DFT results

B12 Ga3 I1 K3 S12 Sm1 [#182] by optB88-vdW → volume per atom 21 Å³/atom [experiment: volume = 21.05 Å³/atom (293 K, diffraction)]
Cd1 Cs1 Dy1 Se3 [#63] by revPBE → length of lattice vector a 4.352 Å, length of lattice vector b 16.819 Å, unit cell dimension c 11.338 Å [experiment: a = 4.242, b = 15.827, c = 11.083 Å (153 K, diffraction, on the paper's own axes)]
As1 Ce1 Rh1 [#62] by vdW-DF-cx, Reuss's bound, as under hydrostatic pressure → bulk elastic modulus 70 GPa [experiment: bulk modulus = 70 GPa (250 K, synchrotron powder XRD in a diamond anvil cell to 2.5 GPa)]
half-Heusler ErPdBi by DFT-LDA → ΔE_f -1.0 eV/atom
Y-211 (Y211), using the r2SCAN-rVV10 relaxed structure by HSE06 hybrid DFT (remark: on the structure from r²SCAN+rVV10) → high-frequency dielectric constant ε_∞ 4.19
B1 cadmium oxide by revPBE → v_L 4.72 km s⁻¹, transverse speed of sound 2.33 km s⁻¹, θ_D 324 K [experiment: Debye temperature = 415 K (cubic)]
D019 Sc3In by r²SCAN+D4 → ΔE_f -0.4 eV/atom
dysprosium vanadate [#141] by AM05 → aggregate shear modulus 52.0 GPa, E_iso 138 GPa, Poisson's ratio (polycrystalline average) 0.331, c11 245 GPa, c12 47.9 GPa, c13 85.7 GPa [experiment: C11 = 242 GPa, C12 = 50 GPa (tetragonal I4_1/amd, 298 K, Brillouin scattering)]